{"compound": "Fe3Ni5Zn2", "space_group": "P4/mmm", "system": "-0.75% biaxial strain in the (001) plane", "method": "PBE", "cell length a [angstrom]": 2.561, "lattice parameter c [angstrom]": 17.62, "D_calc [g/cm3]": 8.504, "mean nearest-neighbour (NN) spacing [angstrom]": 2.513, "minimum distance from Fe to its nearest neighbors [angstrom]": 2.497, "distance from iron to the furthest atom in its first coordination sphere [angstrom]": 2.561}
{"compound": "rutile FeF2", "space_group": "P42/mnm", "method": "WC", "remark": "not the ground state; doubtful: the gap is so narrow that the bands may be crossed or inverted", "theoretical E_gap [eV]": 0.1}
{"compound": "fcc Co", "method": "PW91", "magnetic moment per atom [Bohr magnetons per atom]": 1.6, "experimental value": "saturation moment per atom 1.7 μB (close-packed cubic)"}
{"compound": "beta-quartz SiO2", "system": "at 9 GPa", "method": "CHGNet 0.3.0 (machine-learned potential)", "mean atomic volume [Å³ per atom]": 13, "experimental value": "SiO2 (P6222) at ambient pressure: volume 13.23 Å³/atom (diffraction)"}
{"compound": "Cu5Ge2", "space_group": "R-3m", "method": "PBEsol", "mean atomic volume [Å³ per atom]": 13}
{"compound": "TaMoS2Se2", "space_group": "P-6m2", "system": "+1.5% uniaxial strain along [1-100]", "method": "PBE+D3(BJ)", "cell length a [angstrom]": 3.324, "lattice parameter c [angstrom]": 12.29, "D_calc [g/cm3]": 7.115, "mean nearest-neighbour (NN) spacing [angstrom]": 2.496, "minimum distance from Mo to its nearest neighbors [angstrom]": 2.528, "distance from molybdenum to the furthest atom in its first coordination sphere [angstrom]": 2.540}
{"compound": "PbSn", "space_group": "I-4m2", "method": "PBE", "mean atomic volume [Å³ per atom]": 31}
{"compound": "BiTeCl", "system": "2D form, +1.6% uniaxial strain along a shortest lattice vector", "method": "HSE06+D3(BJ)", "theoretical smallest direct gap [eV]": 2.431}
{"compound": "YAl3O6", "space_group": "R3", "method": "SevenNet-0 (machine-learned potential)", "mean atomic volume [Å³ per atom]": 10}
{"compound": "Zn2WGeO6", "space_group": "R3", "method": "PET-OMAD-S (machine-learned potential)", "minimum optical phonon frequency ω_min at the Γ point (imaginary modes negative) [cm⁻¹]": 64.37}
{"compound": "CuAu-type In0.5Ga0.5As", "system": "+1.5% biaxial strain in the (001) plane, other dimensions held", "method": "PBE", "minimum optical phonon frequency ω_min at the Γ point (imaginary modes negative) [cm⁻¹]": 62.31}
{"compound": "Cu2Co3Ni3", "space_group": "P-4m2", "method": "PBEsol", "ΔH_f [eV atom⁻¹]": 0.1}
{"compound": "ErV", "space_group": "P-6m2", "method": "PBEsol", "D_calc [g/cm3]": 9.657, "mean nearest-neighbour (NN) spacing [angstrom]": 2.981, "cell length a [angstrom]": 2.984, "lattice parameter c [angstrom]": 4.866, "mean bond length between the V site and its 12 nearest neighbours [angstrom]": 2.982}
{"compound": "RuCo6", "space_group": "Cmcm", "method": "PBE", "magnetic moment per atom [Bohr magnetons per atom]": 1.3}
{"compound": "PbAl2HfO6", "space_group": "Imm2", "method": "LAK", "theoretical smallest direct gap [eV]": 4.112}
{"compound": "La2Au4AgPb", "space_group": "R-3m", "method": "optB86b-vdW", "theoretical E_gap [eV]": 0.0}